1. Rh2Cu3 (space group I4/mmm), at 8 GPa: DFT-PBEsol average volume per atom 11.9 Å³ per atom
2. cubic BaFeO3 (space group Pm-3m): DFT (LDA) average volume per atom 11.5 Å³ per atom; vs experiment: BaFeO3 (R3m): volume 13.08 Å³/atom (293 K, diffraction)